Simulation summary

Calculations on Cu2 Ni1 Sn1 (R3m, rhombohedral) (at a pressure of 7.5 GPa) with DFT-HSE06 yield a cell volume per atom of 13.1 Å^3/atom. When Cu2 Ni1 Sn1 (Fm-3m) at ambient pressure is measured, the volume is 13.26 Å³/atom (diffraction).
With DFT-HSE06, we obtain for Fe8 Mn1 Ni1 Pt2 (Pmm2, orthorhombic) (remark: doubtful) a cell volume per atom of 13.4 Å^3/atom.
With DFT-PBEsol, we obtain for Ba1 S6 Ta2 (C2/m, monoclinic) (+1% (100) biaxial strain) a cell volume per atom of 26.6 Å^3/atom.
With DFT-r2SCAN, we obtain for Mn1 Nd2 Re1 Sn2 (P-4m2, tetragonal) (remark: doubtful) a cell volume per atom of 24.6 Å^3/atom.
With DFT-PBEsol, we obtain for F6 Li2 Pt1 (Fm-3m, cubic) a cell volume per atom of 12.8 Å^3/atom. Experimentally, F6 Li2 Pt1 (P21/c) has a volume of 11.02 Å³/atom (diffraction).
Calculations on Sb2 Te1 Y3 (P-3m1, trigonal) with DFT (LDA) yield a cell volume per atom of 27.7 Å^3/atom.
With DFT-PBEsol, we obtain for Ge8 Mo1 V3 (Immm, orthorhombic) a cell volume per atom of 14.5 Å^3/atom.
Calculations on Au2 Co1 In2 (P-3m1, trigonal) with DFT-r2SCAN yield a cell volume per atom of 19.9 Å^3/atom.